Simulation summary

When hexagonal LaAgO₂ (space group P6₃/mmc) (at 10 GPa) is calculated with DFT (PBE) (remark: without LO-TO splitting), the top optical phonon is 668 cm⁻¹.
We ran DFT (PBE) on cubic Cs₂AgGaF₆ (space group Fm3̄m) (remark: without LO-TO splitting) and found that its top optical phonon is 496 cm⁻¹.
We ran DFT (PBEsol) on tetragonal NaSb (space group P4/mmm) (+2% biaxial strain in the (001) plane) (remark: without LO-TO splitting) and found that its top optical phonon is 175 cm⁻¹.
When cubic GeSi₇ (space group P4̄3m) (-1.5% biaxial strain in the (001) plane) is calculated with DFT (PBE) (remark: without LO-TO splitting), the top optical phonon is 507 cm⁻¹.
We ran DFT (PBEsol) on cubic Co₃Fe (space group Pm3̄m) (on the lattice of Pt3Fe) (remark: without LO-TO splitting) and found that its top optical phonon is 138 cm⁻¹.
When NaLuS2 (space group R-3m) (+2.4% shear strain between [1-100] and [11-20]) is calculated with PBEsol+D3 (remark: without LO-TO splitting), the top optical phonon is 293 cm⁻¹.
We ran DFT (LDA) on AuSiAs (space group F-43m) (remark: without LO-TO splitting) and found that its top optical phonon is 182 cm⁻¹.
When unstrained CuInSe2 (I-42d) is measured, the highest zone-centre phonon is 212 cm⁻¹ (unpolarised far-infrared reflectivity). We ran DFT (r2SCAN) on tetragonal CuInSe₂ (copper indium selenide) (space group P4̄m2) (-1% biaxial strain in the (001) plane) (remark: without LO-TO splitting) and found that its top optical phonon is 212 cm⁻¹.
When rhombohedral Al₇P₂As₅ (space group R3m) is calculated with GFN1-xTB (tight binding) (remark: without LO-TO splitting), the top optical phonon is 429 cm⁻¹.
When trigonal AlB₃N₃As (space group P3m1) is calculated with GFN1-xTB (tight binding) (remark: without LO-TO splitting), the top optical phonon is 905 cm⁻¹.
When InCuO (space group Cmme) is calculated with DFT (PBEsol) (remark: doubtful: it relaxed to a cell whose proportions differ from the given one's by over 8%; without LO-TO splitting), the top optical phonon is 611 cm⁻¹.
When ReNiSb (space group F-43m) is calculated with DFT (PBEsol) (remark: without LO-TO splitting), the top optical phonon is 212 cm⁻¹.
We ran DFT (r2SCAN) on trigonal Pb₂SeTe (space group P3m1) (remark: without LO-TO splitting) and found that its top optical phonon is 117 cm⁻¹.
When monoclinic Al₂GeSiO₇ (space group Cm) is calculated with SevenNet-0+D3(BJ) (machine-learned potential) (remark: without LO-TO splitting), the top optical phonon is 1098 cm⁻¹.
We ran PET-OMAD-S (machine-learned potential) on tetragonal TaTe₄ (tantalum tetratelluride) (space group P4/mcc) (remark: without LO-TO splitting) and found that its top optical phonon is 182 cm⁻¹.
When a sheet of NiO2 (+3% biaxial strain in its plane) is calculated with PW91 (remark: without LO-TO splitting), the top optical phonon is 609 cm⁻¹.